Calculated properties

HSE gives Al3AgP2Te2 (space group #115) (with the lattice vectors of AgAl3As2Te2) a calculated direct gap Eg,dir of 1.649 eV.
GGA-PBEsol predicts that PbCaS2 (space group R-3m) has an incompressibility of 61 GPa.
GGA-PBEsol gives CuPt-ordered In0.5Al0.5P (space group #160) (-3% isotropic strain within the (0001) plane) a cell volume per atom of 21.9 Å³ per atom.
LDA predicts that Sr4Ba3O7 (space group #71) (remark: doubtful: it includes the strain energy of another functional's geometry) has a formation energy of -2.98 eV per atom.
PBEsol+DMFT gives Ga2Co2Sr (space group #139) a maximum PM-phase persistent d-shell moment of 0.164 μ_B, a maximum equal-time d-shell moment of 1.412 μ_B and a quasiparticle mass renormalization of 1.333.
Experiment gives GeTe (Fm-3m) a volume of 27.27 Å³/atom (diffraction). r²SCAN+rVV10 gives GeTe (space group Pmn21) a cell volume per atom of 27.1 Å³ per atom.
HSE predicts that SnTi2 (space group #194) (-3% isotropic strain within the (0001) plane) (remark: without LO-TO splitting) has a highest optical phonon frequency at Γ of 315 1/cm.
GGA-PBEsol predicts that MgCdZn4Te6 (space group Pmm2) has an electron band mass of 0.09 m_0.
PET-OMat-S (machine-learned potential) predicts that Na4H2O2BrCl (space group #6) (uniaxial [010] strain of -2%) has a lowest ω_opt(Γ) (< 0 if imaginary) of 68.61 1/cm.
r²SCAN gives Mg3BN3 (space group #123) (+3.6% shear deformation between [110] and [001]) a lowest ω_opt(Γ) (< 0 if imaginary) of 155.3 1/cm, a κl,avg (300 K) of 16.36 W/mK, a basal-plane (⊥ c) lattice thermal conductivity at T = 300 K of 18.31 W/mK, a phonon thermal conductivity along the c-axis at 300 K of 12.46 W/mK and an isotopically pure lattice thermal conductivity κ_pure at 300 K, averaged over x, y and z of 16.88 W/mK.
SevenNet-l3i5 (machine-learned potential) predicts that stannite SnCdAg2Se4 (remark: without LO-TO splitting) has a highest optical phonon frequency at Γ of 208 1/cm.
HSE predicts that AuK3Rb2O2Te (space group #25) (remark: doubtful: it includes the strain energy of another functional's geometry) has a formation energy of -1.08 eV per atom.
MS-PBEl gives RuWV4 (space group #65) (-1% isotropic strain within the (001) plane) a near-Fermi-level density of states (DOS, window half-width ≈ 0.2 eV) of 0.489 states/eV per atom.
Experiment gives Ga2O3 (C2/m) a volume of 10.44 Å³/atom (273 K, diffraction). HSE gives alpha-Ga2O3 a cell volume per atom of 9.6 Å³ per atom.
r²SCAN predicts that Ni2HfSi2 (space group #139) has a lattice constant a of 3.724 angstrom, a c lattice constant of 9.621 angstrom, a theoretical density of 8.762 g/cm3, an average nearest-neighbor distance of 2.371 angstrom, a min. Hf–1NN distance of 2.873 angstrom and a distance from hafnium to the furthest atom in its first coordination sphere of 3.042 angstrom.
GGA-PBEsol predicts that RuNbVTa (space group #74) has an incompressibility of 233 GPa.
GGA-PBEsol gives NbSi2C3 (space group #119) a ρλ figure of merit for basal-plane transport of 12.28 10⁻¹⁶ Ω m², a ρλ product along [001] of 28.92 10⁻¹⁶ Ω m², a Poisson's ratio (Voigt–Reuss–Hill average) of 0.333, a longitudinal sound velocity vl (polycrystalline) of 8.370 km s⁻¹, a S-wave velocity of the polycrystalline material of 4.186 km s⁻¹ and a Debye temperature ΘD from the average sound velocity of 618.1 K.
optB88-vdW gives CaTiPt2Ge (space group I-4m2) a near-Fermi-level density of states (DOS, window half-width ≈ 0.2 eV) of 0.743 states/eV per atom.
PET-MAD-S 1.6 (machine-learned potential) predicts that Hf2Ta2GeSi (space group #99) has an incompressibility of 154 GPa.
LDA+SOC predicts that MnPbAl2 (space group I4/mmm) has a magnetization M of 0.81 μ_B/atom.
r²SCAN predicts that CdRhIrTi (space group #216) (remark: without LO-TO splitting) has a highest optical phonon frequency at Γ of 206 1/cm.
GGA-PBEsol predicts that Sr2SeF2 (space group #139) has an electron band mass of 0.57 m_0.
TASK gives HfLuSbO6 (space group #149) a calculated direct gap Eg,dir of 4.839 eV.
LDA gives Sn3TiS6Se2 (space group #166) (remark: doubtful: it includes the strain energy of another functional's geometry) a formation energy of -0.63 eV per atom.